DFT results

formula & space group & system & theory & remark & result & expt. \\
\hline
cubic ordered PtGe$_{0.5}$Si$_{0.5}$ & No. 225 & - & PBEsol & without LO-TO splitting & highest zone-center phonon frequency 192 cm⁻¹ & - \\
monoclinic BiGaS & No. 12 & - & HSE06+D3(BJ) & - & calculated band gap 0.54 eV & - \\
monoclinic KRbSnZn & No. 11 & (001) in-plane biaxial strain of +3.6% & r²SCAN+D3(BJ)-ATM & - & energy relative to the unstrained cell 4.094 meV/atom; mean in-plane stress, positive in tension 0.489 GPa & - \\
Sc2AsTe & C2/m & - & r2SCAN & - & density of states within about 0.4 eV of the Fermi level 0.461 states/eV per atom; highest zone-centre vibration of the computed cell 252.2 cm⁻¹ & - \\
monoclinic Bi$_2$SbScSe$_2$Te$_4$ & No. 6 & - & r²SCAN+D3(BJ) & - & volume 31.5 Å³ per atom & - \\
beta-MoB & Cmcm & +0.8% biaxial strain in the (001) plane & HSE06 & - & density of states within about 0.2 eV of the Fermi level 0.353 states/eV per atom; mean Fermi velocity 7.304 10⁵ m/s; energy relative to the unstrained cell 2.784 meV/atom; mean in-plane stress, positive in tension 5.324 GPa & - \\
trigonal MoTa$_5$ & No. 164 & - & RPA@r²SCAN & - & formation energy -0.03 eV per atom & - \\
tetragonal O$_8$ScSi$_2$Ta & No. 82 & - & r²SCAN-L & - & hole mass (harmonic mean over directions) 1.577 m_e & - \\
rhombohedral F$_6$GaTl & No. 148 & - & TPSSh & - & volume 14.2 Å³ per atom & - \\
delafossite CuInO$_2$ & - & [11$\bar{2}$0] axis strained uniaxially by +1.5% & PBEsol & - & energy relative to the unstrained cell 1.212 meV/atom; uniaxial stress, positive in tension 1.888 GPa & - \\
cubic LiNbOsPb & No. 216 & - & WC & - & hole mass (harmonic mean over directions) 0.488 m_e & - \\
trigonal BaF$_6$NbTa & No. 149 & - & HSE06 & - & formation energy -2.82 eV per atom & - \\
tetragonal Cl$_4$Cu$_2$Fe & No. 121 & - & BEEF-vdW & - & volume 23.5 Å³ per atom & - \\
rhombohedral ordered Ba$_{0.5}$Sr$_{0.5}$SeO$_3$ & No. 148 & [1$\bar{1}$00] axis strained uniaxially by +1.5% & MACE-MPA-0 (machine-learned potential) & - & volume 18.9 Å³ per atom & - \\
monoclinic ordered In$_{0.5}$Ga$_{0.25}$Al$_{0.25}$P & No. 8 & (100) in-plane biaxial strain of -3.6% & M06 & - & calculated band gap 2.28 eV & unstrained In0.5Ga0.25Al0.25P (alloy, F-43m): band gap = 2.25 eV (disordered alloy, at direct-indirect crossover composition) \\
CaCu2O4 & Pmna & - & HSE06 & - & calculated band gap 2.43 eV & - \\
monoclinic Cu$_2$HgS$_2$SeSiTe & No. 8 & [100] axis strained uniaxially by -1% & SevenNet-l3i5 (machine-learned potential) & - & lowest optical phonon at the zone centre (negative if imaginary) 22.78 cm⁻¹ & - \\
orthorhombic Al$_3$CdRu$_2$ & No. 65 & - & HSE06 & - & calculated band gap 0.00 eV & - \\
SrNiSiGe2 & Fmm2 & - & HSE06 & - & calculated band gap 0.00 eV & - \\
monoclinic Ca$_2$FN$_2$ & No. 15 & - & PBEsol & - & elastic Debye temperature 484.7 K & - \\
tetragonal CdIn$_2$Te$_4$ & No. 87 & - & PBEsol & - & volume 34.0 Å³ per atom & CdIn2Te4 (I-4): volume = 34.10 Å³/atom (diffraction) \\
tetragonal Pd$_2$PtZr & No. 123 & - & vdW-DF2 & doubtful: the average over energy may be far from the value at the Fermi level itself, and can even change the other way & density of states within about 0.2 eV of the Fermi level 0.453 states/eV per atom; mean Fermi velocity 2.380 10⁵ m/s & - \\
hexagonal Ag$_3$Ti & No. 194 & (0001) in-plane biaxial strain of +2% & r2SCAN & - & density of states within about 0.2 eV of the Fermi level 0.713 states/eV per atom; spin polarisation near the Fermi level 34.18 %; largest spin moment on one atom 1.278 μB & - \\
B-O$_5$Ta$_2$ & No. 15 & P = 3 GPa & HSE06 & - & calculated smallest direct gap 5.031 eV & O5Ta2 (Amm2) at ambient pressure: band gap = 4.0 eV (powder, diffuse reflectance) \\
orthorhombic Ag$_2$CuTa$_4$ & No. 65 & - & PBEsol & - & elastic Debye temperature 305.9 K & - \\
cubic Pt$_7$Sb & No. 225 & - & r2SCAN & - & density of states within about 0.2 eV of the Fermi level 1.044 states/eV per atom & - \\
rhombohedral KSe$_2$Sm & No. 166 & - & LDA & - & density of states within about 0.2 eV of the Fermi level 3.099 states/eV per atom; mean Fermi velocity 0.437 10⁵ m/s; spin polarisation near the Fermi level 99.98 %; largest spin moment on one atom 5.341 μB & - \\
monoclinic ordered In$_{0.25}$Ga$_{0.25}$Al$_{0.5}$P$_{0.5}$Sb$_{0.5}$ & No. 3 & - & HSE06 & - & calculated band gap 0.95 eV & - \\
TiAl3-type Pd$_3$V & - & - & r²SCAN+rVV10 & - & net magnetic moment 0.31 μB per atom & - \\
triclinic AgAsF$_{12}$Sb & No. 1 & - & r²SCAN+D3(BJ) & - & formation energy -2.14 eV per atom & - \\
RuPd5 & P-62m & +1.5% uniaxial strain along [11-20] & r²SCAN+rVV10 & - & density of states within about 0.2 eV of the Fermi level 1.815 states/eV per atom; energy relative to the unstrained cell 1.867 meV/atom; uniaxial stress, positive in tension 2.741 GPa & - \\
orthorhombic Al$_9$Ti$_2$W & No. 69 & - & PBEsol & - & formation energy -0.34 eV per atom & - \\